Computed values

K2PtC2 (P-3m1), +1.5% biaxial strain in the (11-20) plane; GGA-PBEsol; out-of-plane strain ε⊥ for the (11-20) orientation -1.073 %
Ba2Sr2MoRuO8 (Amm2), +1% biaxial strain in the (001) plane; GGA-PBE (remark: doubtful: the gap is so narrow that the bands may be inverted); me* 0.65 m_0
Ga3AlP2As2 (Cm); vdW-DF-C09; formation energy -0.4 eV atom⁻¹
CdZnSe2 (P3m1), on the lattice of CdZnS2; r²SCAN; direction-averaged hole mass mh (harmonic mean) 0.362 m_0
Hf2TiO6 (Immm); mBJ; calculated Eg (direct) 3.015 eV
SiGe (Imm2, #44); LDA; V/N 21 Å³/atom
InPbLi2 (I4/mmm, #139); PET-MAD-S 1.6 (machine-learned potential); formation energy -0.3 eV atom⁻¹
B3 AlP, -3% strain applied along the [110] axis; r²SCAN+D3(BJ); lowest Γ-point phonon frequency excluding acoustic modes (imaginary reported as negative) 447.9 cm⁻¹
NiPd (R-3m, #166), biaxially strained by +2% in the (0001) plane, cell otherwise fixed; GGA-PBEsol; magnetic moment per atom 0.5 μ_B/atom
SnSi3Ge4 (P-43m); PBE+rVV10L; calculated energy gap 0.2 eV
PtNiGe2 (P21/c), -2.4% uniaxial strain along [001]; GGA-PBEsol; longest Ni bond length in the first coordination shell 2.903 angstrom; average strain perpendicular to the loading direction 0.951 %
RhPt7 (P4/mmm, #123); SCAN; D(E) averaged from about 0.2 eV below to about 0.2 eV above EF 0.939 states/eV per atom
TiLi4S3O (Cmc21, #36); RPBE; direction-averaged hole mass mh (harmonic mean) 1.083 m_0
TiVO4 (Cmmm), +1.6% biaxial strain in the (100) plane; MACE-MPA-0 (machine-learned potential); strain energy Es 7.950 meV/atom; average in-plane stress (tensile positive) 7.323 GPa
Ti5Nb2N7 (C2/m), C2/m order with 48% unlike pairs; MS2; D(E) averaged from about 0.4 eV below to about 0.4 eV above EF 0.424 states/eV per atom
VNb2Mo3S12, 2D sheet, under an in-plane biaxial strain of -1.5%; MACE-MPA-0 (machine-learned potential); strain energy Es 7.365 meV/atom; mean in-plane 2D stress (positive = tensile) -2.692 N/m
MnP-type PtGe (Pnma), +0.8% biaxial strain in the (001) plane; LDA; D(E) averaged from about 0.2 eV below to about 0.2 eV above EF 0.250 states/eV per atom
FeSbO4 (F222, #22), +1.6% biaxial strain parallel to (100); r²SCAN+rVV10; maximum local spin moment 3.845 μB
InSr2SbO6 (P4/mmm, #123); MACE-MPA-0+D3(BJ) (machine-learned potential); C44 43.29 GPa; νH 0.274; longitudinal wave speed cL in a polycrystal 5.946 km s⁻¹; polycrystalline shear wave velocity 3.320 km s⁻¹; θD from elastic constants 457.4 K
ZrSeS, 2D sheet; GGA-PBEsol (remark: doubtful); E_vac − E_VBM 6.0 eV
TiYRbO4 (I4mm, #107); HSE; calculated Eg (direct) 4.236 eV
Ti3Hf2N5 (R-3m, #166), uniaxial [11-20] strain of +1%, laterally clamped; GGA-PBE; calculated energy gap 0.0 eV
Zn2Cd2S3Se (R3m, #160), +1.5% strain applied along the [0001] axis; SevenNet-0+D3(BJ) (machine-learned potential); strain energy Es 1.297 meV/atom; σ_uniaxial (tensile > 0) 1.216 GPa
FePtPdNi (Pmmm), +1% uniaxial strain along [001]; EAM (force field); strain energy Es 0.367 meV/atom; σ_uniaxial (tensile > 0) 0.899 GPa
MnKF3 (P4/mmm, #123); LDA (VWN); maximum local spin moment 4.310 μB [lab value: MnKF3 (Pnma): ordered moment 4.8 μB (for Mn, give or take 0.2, at 10 K, by neutron diffraction, on a powder)]
rock-salt CsF (Fm-3m); GGA-PBE; calculated Eg (direct) 5.537 eV
NaZn2 (P6/mmm), at 4 GPa; PW91; V/N 17 Å³/atom
PbCdCe3Ca3 (R-3m, #166); GGA-PBEsol; D(E) averaged from about 0.2 eV below to about 0.2 eV above EF 2.655 states/eV per atom; spin polarization near EF 53.45 %; maximum local spin moment 0.819 μB
Co2PdPtSi4 (Pm, #6), uniaxial [010] strain of -3%, laterally clamped; GGA-PBEsol; density of states at the Fermi level 0.284 states/eV per atom
ZrSiO4 (F-43m, #216); HSE; calculated energy gap 6.4 eV [lab value: ZrSiO4 (body-centred tetragonal, I41/amd): band gap 6.5 eV (approximate)]
SbAlP2 (R3m, #160); SCAN (remark: doubtful); D(E) averaged from about 0.2 eV below to about 0.2 eV above EF 0.073 states/eV per atom
CoPt2NiSi4 (Pm); MACE-MPA-0 (machine-learned potential); formation energy -0.6 eV atom⁻¹